First-principles data

TaV6 (I4/mmm); HSE06; heat of formation 0.01 eV atom⁻¹
NiPd2Fe (P4/mmm), -1% isotropic strain within the (001) plane; MVS; magnetization M 1.18 μ_B/atom
FeCo2Pt5 (Cmmm); PBEsol; magnetization M 1.03 μ_B/atom
Cu3Bi3Te5Se (Cm); PBEsol; lowest zone-center optical phonon frequency (negative if imaginary) 22.35 cm^-1
beta-CoGa, under 10 GPa pressure; CHGNet 0.3.0 (machine-learned potential); cell volume per atom 11.4 Å³ per atom [lab value: CoGa (Pm-3m) at ambient pressure: volume 11.98 Å³/atom (diffraction)]
Cr6InP (Pm-3), on the lattice of Cr6AlP; vdW-DF-cx; calculated band gap 0.00 eV
Ca2TaO4 (I4/mmm); PBEsol; density of states within about 0.2 eV of the Fermi energy 0.340 states/eV per atom
In2Ga3N5 (R3m); PBEsol (remark: doubtful: the gap is so narrow that the bands may be inverted); hole effective mass m_h* harmonically averaged over directions 0.159 m0
CaZrN2O8 (P-3); HSE06 (remark: doubtful); CBM effective mass 4.17 m0
AgInP2SeS5 (P1); rev-vdW-DF2; heat of formation -0.38 eV atom⁻¹
C6H6S6 (P2_1/c), +1.6% uniaxial strain parallel to [010]; HSE06+D3; cell volume per atom 14.1 Å³ per atom [lab value: unstrained C6H6S6 (P21/c): volume 13.81 Å³/atom (293 K, diffraction)]
MgZn4Se4Te (Imm2), -3.6% biaxial strain in the (001) plane, other dimensions held; HSE06; calculated direct band gap 2.415 eV
Na2ScAsSe2S2 (P2/m); PBEsol; CBM effective mass 0.26 m0
CoNi2Al8 (P-1); BEEF-vdW; density of states within about 0.4 eV of the Fermi energy 0.378 states/eV per atom
Cs2WO3 (P-62c); r2SCAN; Debye temperature Θ_D from the average sound velocity 121.8 K
monoclinic arsenic telluride, +1% uniaxial strain parallel to [001]; r²SCAN+D3(BJ); cell volume per atom 29.2 Å³ per atom [lab value: unstrained As2Te3 (C2/m): volume 28.47 Å³/atom (diffraction)]
V4C2SnPb (P-6m2); r2SCAN; bulk modulus K 144 GPa
CsRbCdNiF6 (F-43m), ↑↓↑↓ spin stacking of (111) planes; HISS; magnetization M 0.00 μ_B/atom
monoclinic carbon tetrabromide, under 8 GPa pressure; rVV10; cell volume per atom 21.9 Å³ per atom [lab value: CBr4 (C2/c) at ambient pressure: volume 31.88 Å³/atom (diffraction)]
CaCoF5 (C2/m), -3% isotropic strain within the (001) plane; PBEsol0; calculated band gap 5.05 eV
H4CuO2F2 (C2/m); LDA+U; cell volume per atom 7.7 Å³ per atom
dichromium nitride (Cr2N) (Pbcn); PBEsol; density of states within about 0.4 eV of the Fermi energy 1.103 states/eV per atom; Hill-averaged shear modulus G_H 139.5 GPa; Hill-averaged Young's modulus 364.1 GPa; polycrystalline Poisson's ratio ν (Hill average) 0.305; isotropic aggregate V_P 8.411 km/s; transverse wave speed c_T in a polycrystalline solid 4.457 km/s [lab value: Cr2N (hexagonal, P-31m): Young's modulus 313.8 GPa]
Li2V2Se3S (P3m1); r2SCAN (remark: without LO-TO splitting); highest optical phonon frequency at Γ 424 cm^-1
CsBrCl2 (P63/mmc), +3% biaxial strain in the (0001) plane, other dimensions held; PBEsol (remark: doubtful); hole effective mass m_h* harmonically averaged over directions 2.357 m0